With SCAN, we obtain for ordered PbZr0.5Ti0.5O3 (#123) a hole mass (harmonic mean over directions) of 0.456 m_e.
With PBE, we obtain for Ge3Si (P-4m2) an energy of formation of 0.02 eV/atom.
Calculations on Mn2SrAs2 (#164) (-1% biaxial strain in the (0001) plane) with PBEsol (remark: not the ground state) yield a volume of 19.4 Å³/atom.
With PBE+D3, we obtain for orthorhombic MgSiN2 (Pna21) (+2% biaxial strain in the (010) plane, other dimensions held) a calculated band gap of 3.83 eV. As measured, unstrained MgSiN2 (wurtzite-type superstructure, orthorhombic, Pna21) has a band gap of 5.6 eV (powder, X-ray absorption and emission spectroscopy).
With PBEsol, we obtain for PbSrPBr (#25) a lowest optical phonon at the zone centre (negative if imaginary) of -29.40 cm⁻¹.
Calculations on Ti2ZrPb3O9 (#6) with PBEsol yield an energy of formation of -2.46 eV/atom.
Calculations on Pb7S5Te2 (C2/m) (+0.75% uniaxial strain along [010]) with LDA yield a calculated smallest direct gap of 0.227 eV.
With PBE+D3(BJ), we obtain for Mo2VReS8 (P-6m2) (+2% biaxial strain in the (0001) plane) a net moment of 0.11 μB/atom.
With PBEsol, we obtain for PbGe5 (#4) (+2% biaxial strain in the (001) plane) a lattice constant a of 6.168 Å, a lattice constant b of 6.196 Å, a lattice constant c of 7.253 Å, a density of 6.834 g/cm³, a mean distance to the nearest neighbour of 2.550 Å and a shortest distance from Pb to its first shell of neighbours of 2.792 Å.
With GFN1-xTB (tight binding), we obtain for ordered Hf0.25Ti0.75O2 (#10) (-0.5% biaxial strain in the (100) plane) a hole mass (harmonic mean over directions) of 0.904 m_e, an energy relative to the unstrained cell of 0.354 meV/atom and a mean in-plane stress, positive in tension of -1.116 GPa.
With LDA, we obtain for PtSn2S4Se2 (#156) (at 3 GPa) a volume of 19.7 Å³/atom.
With SevenNet-l3i5+D3(BJ) (machine-learned potential), we obtain for Bi2S3 (R-3m) a shear modulus (Hill average) of 18.96 GPa, a Young's modulus (Hill average) of 48.54 GPa, an elastic constant C11 of 77.06 GPa, an elastic constant C12 of 28.38 GPa, an elastic constant C13 of 24.43 GPa and an elastic constant C33 of 40.87 GPa. In the lab, Bi2S3 (Pnma) shows a Young's modulus of 41.5 GPa.
Calculations on a freestanding sheet of SnS (+3% biaxial strain in its plane) with LDA yield an electron affinity of 3.57 eV.
With r2SCAN, we obtain for Sn5SiGe6 (P31m) (+3% shear strain between [1-100] and [11-20]) an energy relative to the unstrained cell of 2.900 meV/atom and a shear stress of 1.190 GPa.
With HSE06@PBE, we obtain for α-Zn3P2 (#137) (-2% uniaxial strain along [110]) a calculated smallest direct gap of 1.010 eV. When unstrained Zn3P2 (P42/nmc) is measured, the band gap is 1.5 eV (300 K, direct).
Calculations on InBP2 (#160) with PBEsol yield a density of states within about 0.2 eV of the Fermi level of 0.098 states/eV per atom.
Calculations on NiCoRuSi6 (#156) (+3% biaxial strain in the (0001) plane) with PBEsol yield a volume of 13.9 Å³/atom.
With PBE, we obtain for HfSiC2 (#156) a hole mass (harmonic mean over directions) of 0.870 m_e.
Calculations on BAs (P63/mmc) with rev-vdW-DF2 (remark: doubtful) yield an elastic constant C44 of 6.31 GPa and a Poisson's ratio (Hill average) of 0.230. When BAs (cubic, F-43m) is measured, the Poisson's ratio is 0.22.
Calculations on ordered MoS0.25Se0.75Te (#156) (-0.8% biaxial strain in the (0001) plane) with optB88-vdW yield a calculated band gap of 0.00 eV.
With PBE, we obtain for WSi2 (#191) a density of states at the Fermi level of 0.411 states/eV per atom, a mean Fermi velocity of 8.048 10⁵ m/s and an energy relative to the P6422 structure of 604.1 meV/atom.
Calculations on TiPb3O6 (P4/mmm) with LDA yield a calculated smallest direct gap of 0.843 eV.
Calculations on TiSiC2 (P63mc) with PET-OMat-S (machine-learned potential) yield an elastic constant C44 of 42.18 GPa, a Poisson's ratio (Hill average) of 0.310, a longitudinal speed of sound in a polycrystal of 8.869 km/s, a transverse speed of sound in a polycrystal of 4.654 km/s and an elastic Debye temperature of 678.4 K.
With r2SCAN, we obtain for Gd2O3 (#115) a largest spin moment on one atom of 6.836 μB.
With r2SCAN, we obtain for ordered Sn0.25Si0.75O2 (#156) a calculated band gap of 3.88 eV.
With SevenNet-l3i5 (machine-learned potential), we obtain for FeSb (#63) a volume of 17.5 Å³/atom.
Calculations on Li2MgBi (P4/mmm) with PBE+D3(BJ) yield a calculated band gap of 0.00 eV.
Calculations on a freestanding sheet of Hg3AsSe4I (+1% biaxial strain in its plane) with LDA (remark: doubtful) yield an ionization energy of 5.82 eV.
With revPBE, we obtain for spinel Ga2CoO4 a net moment of 0.00 μB/atom.
With r2SCAN, we obtain for CdZnTe2 (I-42d) an elastic constant C33 of 59.92 GPa, an elastic constant C44 of 26.43 GPa, a Poisson's ratio (Hill average) of 0.312, a longitudinal speed of sound in a polycrystal of 3.523 km/s, a transverse speed of sound in a polycrystal of 1.840 km/s and an elastic Debye temperature of 194.2 K.
With PBE, we obtain for BiGaO4 (#152) an energy of formation of -1.04 eV/atom.
With TPSS, we obtain for BaCl2 (P-3m1) (remark: doubtful: it includes the strain energy of another functional's geometry) an energy relative to the Pnma structure of 96.80 meV/atom.